crystal & space group & case & functional & remark & result & measured \\
\hline
Rh$_8$Co (0 0 1) surface & No. 139 & film 3.7 angstroms in thickness & HISS & not the ground state & calculated band-gap energy 0.0 eV & - \\
Ru$_3$Sn$_7$ & No. 229 & Ru-site Cd, sublattice concentration 1/12 & MS1 & doubtful: it includes the strain energy of another functional's geometry & substitutional energy 1.0 eV & - \\
La$_2$Rh$_3$AuGa$_4$ & No. 115 & neutral vacancy on the La sublattice, 30 atoms/cell & DFT-HSE06 & - & near-Fermi-level density of states (DOS, window half-width ≈ 0.4 eV) 0.537 states/eV per atom & - \\
Rb2H2Te & C2/c & - & PET-OMAD-S (machine-learned potential) & - & average volume per atom 30 Å³ per atom & - \\
wurtzite-stannite Cu2ZnGeS4 & Pmn21 & W substituting for Zn, 1 in 4 & r2SCAN+D3(BJ)-ATM & - & substitutional energy 3.7 eV & - \\
Nb$_2$V$_3$Al (10-10) surface & No. 194 & film 12.7 angstroms in thickness & DFT-HSE06 & - & near-Fermi-level density of states (DOS, window half-width ≈ 0.2 eV) 0.778 states/eV per atom & - \\
MgS & No. 36 & - & DFT-r2SCAN & - & bulk elastic modulus 61 GPa & MgS (Fm-3m): bulk modulus = 78.9 GPa (powder, high-pressure equation of state) \\
Ga$_3$As$_2$Sb & No. 115 & neutral vacancy on the Sb sublattice, 24 atoms/cell & DFT-r2SCAN & - & average outward displacement of the defect's nearest neighbors -0.223 Å; largest displacement magnitude among host-lattice atoms 0.952 Å & - \\
BaSrCa$_4$P$_2$Sb$_2$ & No. 107 & - & SevenNet-l3i5 (machine-learned potential) & - & bulk elastic modulus 24 GPa & - \\
Fe$_2$CoPd$_3$ (1 1 0) surface & No. 123 & film 3.7 angstroms in thickness & DFT-HSE06 & - & calculated band-gap energy 0.0 eV & - \\
PbZnS$_2$ & No. 156 & S-site Se (site 4 of 4), sublattice concentration 1/16 & r2SCAN+D3(BJ) & - & calculated widest band gap in the vicinity of the Fermi level 0.514 eV; calculated ε(lowest unoccupied) − ε(highest occupied) 0.514 eV & - \\
Sr$_6$AlInO$_2$ & No. 225 & - & vdW-DF-cx & - & near-Fermi-level density of states (DOS, window half-width ≈ 0.4 eV) 0.684 states/eV per atom; arithmetic mean of the Voigt and Reuss shear moduli 25.30 GPa; E$_{VRH}$ 63.41 GPa; highest phonon frequency at q = 0 for the cell used in the calculation 307.2 1/cm; ΔE$_{mix}$ vs. Pm-3m Sr$_3$InO and Pm-3m Sr$_3$AlO 0.164 meV atom⁻¹; Hill-averaged Poisson ratio 0.253 & - \\
B2 CoAl & - & Co-site As, sublattice concentration 1/16 & PBEsol+DMFT & - & max. long-lived d moment (PM state) 0.214 Bohr magnetons; maximum instantaneous local moment of a d shell 1.339 Bohr magnetons & - \\
Ti2Ru4SnGe & P4/mmm & - & RPA@r2SCAN & - & ΔE$_{mix}$ vs. Fm-3m TiRu$_2$Ge and Fm-3m TiRu$_2$Sn 11.73 meV atom⁻¹ & - \\
NiSbO$_2$ (0 1 0) surface & No. 20 & film 8.4 angstroms in thickness & DFT-r2SCAN & - & magnetic moment per atom 0.2 μB per atom & - \\
TlSnCl3 & R-3 & neutral Tl vacancy, 30-atom cell & DFT-HSE06 & - & calculated widest band gap in the vicinity of the Fermi level 3.185 eV; calculated ε(lowest unoccupied) − ε(highest occupied) 0.844 eV; net magnetic moment of the simulation cell (spin only) 1 Bohr magnetons; largest local spin magnetic moment μ$_{spin}$ 0.361 Bohr magnetons & - \\